{"compound": "Zr3GeO8", "space_group": "P-43m", "method": "HISS", "elastic-constant Debye temperature TD [K]": 642.4}
{"compound": "(100) BaVAs2O8 surface", "space_group": "C2/m, no. 12", "system": "4.1 Å film", "method": "DFT-HSE06", "E_vac − E_VBM [eV]": 7.25}
{"compound": "Co2AlSi2", "space_group": "P-3m1", "system": "(10-10) surface, 10.1 Å film", "method": "DFT (LDA)", "remark": "doubtful: it includes the strain energy of another functional's geometry", "surface energy per unit area [J m-2]": 2.69}
{"compound": "ordered Sn0.8Ge0.2S0.8Se0.2", "space_group": "Cm, no. 8", "system": "neutral germanium interstitial (Ge_i), 30-atom cell, from the pure elements", "method": "DFT-PBEsol", "formation energy [eV]": 2.01}
{"compound": "MgCuP", "space_group": "P4/nmm", "system": "(001) surface, 18.3 Å film", "method": "sX-LDA", "calculated band-gap energy [eV]": 0.36}
{"compound": "TaMoSe4", "space_group": "Pmma, no. 51", "system": "nanosheet, 3 layers", "method": "r2SCAN+D3(BJ)", "cleavage energy [J m-2]": 0.49}
{"compound": "(10-11) Sc2Hf2Zr surface", "space_group": "R-3m, no. 166", "system": "8.2 Å film", "method": "HISS", "work function φ [eV]": 3.68}
{"compound": "Cs2ZnSi", "space_group": "Cmcm", "system": "neutral Si vacancy, 32-atom cell", "method": "DFT-PBEsol", "remark": "doubtful: the moment doesn't fit the electron count, so bands are partly filled on this k-mesh", "net μ_spin per cell [μ_B]": 0.999, "highest spin magnetic moment among all atomic sites [μ_B]": 0.028}
{"compound": "(100) YbRu2Si2 surface", "space_group": "I4/mmm, no. 139", "system": "8.3 Å film", "method": "HSEsol", "remark": "doubtful: it includes the strain energy of another functional's geometry", "surface energy per unit area [J m-2]": 2.34}
{"compound": "keutschite (AgCu2AsS4)", "method": "HISS", "calculated widest DOS gap near the Fermi level EF [eV]": 1.712, "calculated HOMO-LUMO gap [eV]": 1.712}
{"compound": "LaYRu2Si2", "space_group": "P4mm", "system": "Gd substituting for Y, 1 in 4", "method": "rMS-RPBEl", "remark": "doubtful: it includes the strain energy of another functional's geometry", "ΔE_sub [eV]": 0.12}
{"compound": "(010) VMo3 surface", "space_group": "Immm, no. 71", "system": "4.4 Å film", "method": "DFT-HSE06", "calculated band-gap energy [eV]": 0.00}
{"compound": "(110) Pb4GeTe5 surface", "space_group": "I4, no. 79", "system": "14.2 Å film", "method": "DFT-r2SCAN", "E_vac − E_VBM [eV]": 4.68}
{"compound": "Sc4IrCu2Al", "space_group": "R-3m", "method": "DFT-PBEsol", "lowest optical phonon frequency at Γ (imaginary shown as negative) [cm-1]": 72.90}
{"compound": "Ga (elemental gallium)", "space_group": "Cmcm, no. 63", "system": "(010)-oriented surface, 16.0 Å film", "method": "DFT-HSE06", "calculated band-gap energy [eV]": 0.00, "experimental value": "bulk Ga (Cmce): band gap 0 eV (a metal, no gap)"}
{"compound": "Nb4Sn3", "space_group": "I4/mmm, no. 139", "method": "PET-OMat-S (machine-learned potential)", "bulk modulus B [GPa]": 132}